First-principles data

Crystal	Space group	System	measured	Theory	Remark	Result
Rb<sub>3</sub>CsP<sub>2</sub>Br<sub>10</sub>	#25	lattice parameters set to CsRb<sub>3</sub>P<sub>2</sub>Cl<sub>10</sub> values	-	HSE06 hybrid DFT	-	calculated minimum direct energy gap 3.279 eV; modulus of rigidity (Hill average) 9.25 GPa; Hill-averaged Young's modulus 24.17 GPa; Hill-averaged Poisson ratio 0.307; polycrystalline longitudinal sound velocity 2.888 km/s; isotropic aggregate V<sub>S</sub> 1.525 km/s
Ga<sub>7</sub>InTe<sub>3</sub>Se<sub>5</sub>	#156	-	-	GW (G₀W₀@r²SCAN)	-	calculated minimum direct energy gap 1.305 eV
okayamalite (Ca<sub>2</sub>B<sub>2</sub>SiO<sub>7</sub>)	-	+1% strain applied along the [100] axis	-	PBE0	-	calculated minimum direct energy gap 8.521 eV
AsOF	#4	-	-	rVV10	-	calculated minimum direct energy gap 4.204 eV
Al<sub>4</sub>InPSb<sub>4</sub>	#82	-	-	evGW0@r²SCAN	-	calculated minimum direct energy gap 2.107 eV
Al<sub>2</sub>In<sub>3</sub>P<sub>3</sub>Sb<sub>2</sub>	#44	-	-	mTASK	-	calculated minimum direct energy gap 1.580 eV
double perovskite WCa<sub>3</sub>O<sub>6</sub>	-	pressure: 1.5 GPa	-	HSE06 hybrid DFT	-	calculated minimum direct energy gap 4.958 eV
AgNaI<sub>6</sub>	#2	(001)-plane biaxial strain: +1.5%	-	LC-ωPBE	doubtful: it relaxed to a cell whose proportions differ from the given one's by over 8%	calculated minimum direct energy gap 5.468 eV; E(ε) − E(0) 0.787 meV atom⁻¹; mean in-plane stress σ<sub>∥</sub> (positive = tensile) 0.169 GPa
SnLi<sub>2</sub>F<sub>6</sub>	#150	(10-10)-plane biaxial strain: +2%	-	r2SCAN meta-GGA	-	calculated minimum direct energy gap 6.435 eV
C<sub>18</sub>H<sub>12</sub>	#15	-	optical gap 3.3 eV (20 K, transmission EELS)	r²SCAN+D3(BJ)	-	calculated minimum direct energy gap 2.617 eV
Mg<sub>4</sub>Ba<sub>4</sub>AsP<sub>3</sub>O<sub>2</sub>	#38	-	-	HSEsol	-	calculated minimum direct energy gap 0.992 eV
α-PbO2-type SnO2	Pbcn	-2.4% uniaxial strain along [001]	SnO2 (Pbcn): band gap 3.74 eV (film, optical transmission)	HSEsol	-	calculated minimum direct energy gap 3.165 eV; median optical transition energy E<sub>med</sub> 11.02 eV
Li<sub>2</sub>GeSe<sub>3</sub>	#44	-	-	AM05	-	calculated minimum direct energy gap 0.664 eV
layered perovskite Nb<sub>2</sub>Sr<sub>2</sub>O<sub>7</sub>	#36	-2.4% [001] uniaxial strain, lateral dimensions fixed	unstrained Nb2Sr2O7 (layered perovskite, Cmc21): band gap 4.0 eV	HSE06 hybrid DFT	-	calculated minimum direct energy gap 4.238 eV
C16H4F6P2Se2	P-1	-	-	DFT-LDA	-	calculated minimum direct energy gap 1.615 eV
C<sub>10</sub>H<sub>8</sub>N<sub>2</sub>O<sub>2</sub>Te	#2	-	-	HSE06+D3(BJ)	-	calculated minimum direct energy gap 3.184 eV